Calculated properties

CsNbO3 (space group No. 99) by PBEsol (remark: without LO-TO splitting) → highest-frequency Γ mode without LO–TO splitting 857 1/cm
SrMg5 (space group No. 191) by HSE12s (remark: without LO-TO splitting) → highest-frequency Γ mode without LO–TO splitting 278 1/cm
CdHfRh4Zn2 (space group No. 123) by PET-MAD-S 1.6 (machine-learned potential) (remark: without LO-TO splitting) → highest-frequency Γ mode without LO–TO splitting 233 1/cm
MgCd2Hg2Se5 (space group No. 160) by PET-OMat-S+D3(BJ) (machine-learned potential) (remark: without LO-TO splitting) → highest-frequency Γ mode without LO–TO splitting 291 1/cm
Sr4CdS5 (space group I4/mmm) by PET-OMat-S (machine-learned potential) (remark: without LO-TO splitting) → highest-frequency Γ mode without LO–TO splitting 306 1/cm
ZnSiBiSb (space group No. 24) by r2SCAN (remark: without LO-TO splitting) → highest-frequency Γ mode without LO–TO splitting 325 1/cm
Nb2Sn (space group No. 139) by PET-MAD-S 1.6 (machine-learned potential) (remark: without LO-TO splitting) → highest-frequency Γ mode without LO–TO splitting 192 1/cm
3C-SiC (space group No. 216), (111) in-plane biaxial strain of +2%, no out-of-plane cell relaxation by PBEsol (remark: without LO-TO splitting) → highest-frequency Γ mode without LO–TO splitting 771 1/cm [experiment: unstrained SiC (3C (zinc blende), F-43m): highest zone-centre phonon 797.5 cm⁻¹ (292 K, FTIR reflectance)]